| compound | space group | case | functional | remark | result | observed |
|---|---|---|---|---|---|---|
| pyrochlore neodymium ruthenate | - | - | r2SCAN | - | crystal density 7.16 g/cm3; E_compound − E_competing phases 1 meV/atom | - |
| BaMg2F6 | P4/mmm | - | HSE06 | - | calculated energy band gap 9.39 eV | - |
| LaPt2Al2 | P4/nmm | (112) surface | r2SCAN | - | surface energy 1.22 J m⁻² | - |
| NbRuB | Pmma | - | r2SCAN | - | crystal density 9.32 g/cm3; E_compound − E_competing phases 9 meV/atom; atomization energy per atom 6.93 eV atom⁻¹; total density of states (TDOS) at E_F 0.52 per eV per atom | - |
| HgZnTe₂ | P-4m2 | - | PBEsol | - | incompressibility 46 GPa | - |
| L12 ScPd₃ | Pm-3m | - | r²SCAN with the RPA's correction | - | average E_f of a set of vacancies after RPA correction 1.97 eV | - |
| SrNiSn₄ | Cmcm | - | r²SCAN+rVV10 | - | equilibrium crystal shape (ECS) elongation 1.12; ECS flatness 1.075; area fraction of the dominant facet family in the Wulff shape 23 %; mean surface energy of the equilibrium morphology 0.64 J m⁻²; formation energy of a 5 nm nanoparticle -0.226 eV atom⁻¹; equilibrium morphology sphericity 0.95 | - |
| CaPdAl | Pbcm | - | r2SCAN | - | shear modulus 32 GPa; E 82 GPa | - |
| CaLaMgTaO₆ | Pc | - | r²SCAN+rVV10 | - | energy separation to the next conduction band at the CBM 0.22 eV; minimum energy spacing between the highest and second-highest valence bands near the band edge 0.00 eV; m_h* along the lightest direction 5.01 m_0; effective hole mass m_h* along the direction of largest mass 8.99 m_0; splitting between the spin-up and spin-down valence band maxima 0.00 eV; splitting between the top two valence bands at the VBM 0.12 eV | - |
| Pb₅Ti₅O₁₄ | P1 | - | r²SCAN+U+rVV10 | - | shear modulus 52 GPa; E 131 GPa | - |
| Dy2Ir3Al9 | Cmcm | - | r2SCAN | - | V/N 16.5 Å³/atom | - |
| RbCeTe₂ | R-3m | - | r2SCAN | - | calculated smallest direct band-gap energy E_g,dir 1.02 eV; calculated band gap including spin-orbit coupling 0.94 eV | - |
| thallium bismuth selenide (0001) surface | R-3m | - | r²SCAN+rVV10 | - | surface energy 0.34 J m⁻² | - |
| Pt2Si3 | P63/mmc | dilute Co solute | r2SCAN | - | solution energy of Co -0.98 eV; dissolution energy of cobalt at saturation 0.26 eV; ΔV per Co atom -7.9 Å^3; binding energy E_b of the Co–vacancy pair -0.42 eV | - |
| KSrBi₂ | P4/mmm | - | r²SCAN+rVV10 | - | calculated energy band gap 0.00 eV | - |
| zircon-type praseodymium orthovanadate | - | - | HSE06 | without spin-orbit coupling | HSE06 Fermi surface complexity factor for electrons 1; minimum eigenvalue of the electron effective mass tensor at the HSE06 level 0.89 m_0; effective mass m* of electrons along the axis of largest mass from the HSE06 hybrid functional 1.17 m_0; HSE06 minimum direct CB1–CB2 splitting near the CBM 0.84 eV; assured n-type complexity factor calculated with the HSE06 hybrid functional 1; assured HSE06 electron DOS effective mass 1.04 m_0 | - |
| V₇Zn | R-3m | - | r2SCAN | - | V/N 13.4 Å³/atom | - |
| LaPd2Ga | Pnma | (100) surface | r2SCAN | - | surface energy 1.17 J m⁻² | - |
| Na2Pt3In | R-3m | - | r2SCAN | - | crystal density 10.90 g/cm3; E_compound − E_competing phases 7 meV/atom; atomization energy per atom 4.09 eV atom⁻¹; total density of states (TDOS) at E_F 0.37 per eV per atom | - |
| Li₄F₃ | R-3m | - | r²SCAN+D4 | - | formation energy per atom -2.68 eV atom⁻¹ | - |
| PdSe2 | Pa-3 | - | r2SCAN | - | incompressibility 91 GPa | - |
| Cs₂HfS₃ | Cmcm | - | r2SCAN | - | formation energy per atom -1.77 eV atom⁻¹ | - |
| GaAlSb₂ (102) surface | I-42d | - | r²SCAN+rVV10 | - | surface energy 0.73 J m⁻² | - |
| Ca₃BiMn₄O₁₂ | Pm | - | r2SCAN | - | V/N 10.7 Å³/atom | - |
| Na2ZnS2 | Ibam | - | r2SCAN | - | calculated energy band gap 3.13 eV | - |
| LuMg4Ga2 | Cmmm | - | r2SCAN | - | crystal density 4.63 g/cm3; E_compound − E_competing phases 62 meV/atom; atomization energy per atom 2.64 eV atom⁻¹; total density of states (TDOS) at E_F 0.34 per eV per atom | - |
| CaPtGe | Pnma | - | r2SCAN | - | magnetic moment 0.00 μB per atom | - |
| Hf₃Ge | P4₂/n | - | revTPSS | - | calculated energy band gap 0.00 eV | band gap 0 eV (metallic, no gap) |
| Sb₄Se₃S₃ | Pmc2₁ | - | r²SCAN+rVV10 | - | crystal density 5.26 g/cm3; E_compound − E_competing phases 7 meV/atom; atomization energy per atom 3.15 eV atom⁻¹ | - |
| Rb₂MgCl₄ | I4/mmm | - | TDDFT on the F centre (PBE0, in an embedded cluster) | - | mean F-band absorption energy E_abs from time-dependent DFT 2.67 eV; lowest F-center absorption energy (TDDFT) 2.481 eV; energy splitting ΔE of the F center's optical absorption band in TDDFT 0.29 eV | - |
| CaNiSi₂O₆ | C2/c | neutral vacancy on the Ni sublattice | r²SCAN+U | - | change in total cell magnetization due to one vacancy 4 Bohr magnetons | - |
| HfZr2Ni4Sb4 | P-42m | - | r2SCAN | - | incompressibility 118 GPa | - |